Within rigid-ion Morse (force field), Sn2GeSiO8 (space group Imm2) is found to have a cell volume per atom of 10.4 A^3/atom.
Ni10YLa (space group Pmmm) was studied in PBE, where its cell volume per atom equals 13.9 A^3/atom.
Within PBE, ZnAgZrC2 (space group I-4m2) (at 6 GPa) is found to have a cell volume per atom of 18.1 A^3/atom.
Within LDA, PdCoTe4 (space group P2/m) is found to have a cell volume per atom of 22.3 A^3/atom.
AlBiLa2O6 (space group C2/m) was studied in SevenNet-0 (machine-learned potential), where its cell volume per atom equals 14.1 A^3/atom.
Within PBEsol, SnC (space group P3m1) is found to have a cell volume per atom of 16.3 A^3/atom.
Within r2SCAN, Pb2HfZrO6 (space group P4/mmm) is found to have a cell volume per atom of 14.3 A^3/atom.
Within PBE, Hg2SSe (space group P3m1) is found to have a cell volume per atom of 28.9 A^3/atom.
BC2P (space group Pmm2) was studied in revPBE, where its cell volume per atom equals 8.6 A^3/atom.
Mg4S3Te (space group P3m1) was studied in PBEsol, where its cell volume per atom equals 24.9 A^3/atom.
Within PBE, Au4In3Sn (space group Pmm2) (-3.6% uniaxial strain along [001]) is found to have a cell volume per atom of 22.0 A^3/atom.
Fe (space group Fm-3m) was studied in rev-vdW-DF2 (remark: doubtful), where its cell volume per atom equals 10.1 A^3/atom. When it is measured, the volume is 11.58 Å³/atom (diffraction).